First-principles data

* AlGaIn2As4 on AlGa3As2Sb2 at +0.25% strain, cation first: HSE06 with PBE spin-orbit shift and PBE potential alignment (remark: positive if it keeps its carrier in the second material) valence band offset 0.373 eV, ΔE<sub>CB</sub> -0.0786 eV
* La(OH)2Cl (P21/m): r2SCAN meta-GGA hole polaron level depth (ε<sub>pol</sub> − E<sub>VBM</sub>) 2.55 eV, stabilisation energy of the self-trapped hole relative to the delocalised hole 0.68 eV
* half-Heusler GaLiSi: r²SCAN+rVV10 volume per atom 16.6 Å³/atom; vs measured: volume = 18.83 Å³/atom (diffraction)
* ThNAt (P4/nmm): r²SCAN+D4 volume per atom 27.8 Å³/atom
* Nb<sub>2</sub>Se (I4/mmm): optB86b-vdW volume per atom 20.3 Å³/atom; vs measured: Nb2Se (C2/m): volume = 18.51 Å³/atom (diffraction)
* AgSrSb (P4/nmm), (001)-oriented surface: r²SCAN+rVV10 surface formation energy 0.51 J m-2
* Sr<sub>2</sub>CN<sub>2</sub>Cl<sub>2</sub> (C2/m): r2SCAN meta-GGA E<sub>form</sub> -1.82 eV atom⁻¹
* Ge:Ga (N_Ga = 10^19.9 cm⁻³, T<sub>growth</sub> = 850 °C): HSE (25% exact exchange in Si, 33% in Ge) defect energies with mass action log₁₀(p/cm⁻³) 19.90, log₁₀ of the solute saturation concentration in cm⁻³ 20.68, thermodynamic supersaturation -0.523 eV